{"compound": "ordered HgSe0.2Te0.8", "space_group": "Imm2", "method": "Stillinger-Weber (force field)", "volume [Å³/atom]": 32.5}
{"compound": "ordered MgS0.2Se0.8", "space_group": "Immm", "method": "MACE-MPA-0 (machine-learned potential)", "volume [Å³/atom]": 20.2}
{"compound": "fluorite-type PtAl2", "system": "uniaxial strain ε = -3.6% along [001]", "method": "MEAM (force field)", "volume [Å³/atom]": 17.7, "observed": "unstrained PtAl2 (Fm-3m): volume 17.20 Å³/atom (diffraction)"}
{"compound": "Hf3CO2", "space_group": "Immm", "method": "OFR2", "volume [Å³/atom]": 11.8}
{"compound": "WMo2Re", "space_group": "P4/mmm", "method": "PET-OMAD-S (machine-learned potential)", "volume [Å³/atom]": 15.2}
{"compound": "Pb3CdS4", "space_group": "C2/m", "method": "PET-OMAD-S (machine-learned potential)", "volume [Å³/atom]": 24.1}
{"compound": "TaGeSi", "space_group": "Fdd2", "method": "PET-OMAD-S (machine-learned potential)", "volume [Å³/atom]": 15.1}
{"compound": "Nb3N2", "space_group": "R-3c", "method": "rSCAN", "volume [Å³/atom]": 12.4}
{"compound": "Zn4La", "space_group": "I4/mmm", "method": "r2SCAN", "volume [Å³/atom]": 18.9, "observed": "Zn4La (Cmcm): volume 20.01 Å³/atom (296 K, diffraction)"}
{"compound": "Li2B2ZrO6", "space_group": "R-3m", "method": "MACE-MPA-0 (machine-learned potential)", "volume [Å³/atom]": 11.5}
{"compound": "Ti2Mo2Ru", "space_group": "I4/mmm", "method": "r2SCAN", "volume [Å³/atom]": 15.2}
{"compound": "Ga4SnSb2Te", "space_group": "I-42m", "system": "under 4 GPa", "method": "PBEsol", "volume [Å³/atom]": 27.0}
{"compound": "CaGeIn4O8", "space_group": "R3m", "method": "r2SCAN", "volume [Å³/atom]": 13.9}
{"compound": "CdAs2", "space_group": "I4_122", "method": "PET-OMat-S (machine-learned potential)", "volume [Å³/atom]": 26.6}
{"compound": "alpha-Ti", "space_group": "P63/mmc", "system": "-2.4% biaxial strain in the (10-10) plane", "method": "r2SCAN", "volume [Å³/atom]": 16.9, "observed": "unstrained Ti (P63/mmc): volume 17.66 Å³/atom (diffraction)"}
{"compound": "FeCu2Ga4", "space_group": "I4/mmm", "method": "PBEsol", "volume [Å³/atom]": 13.7}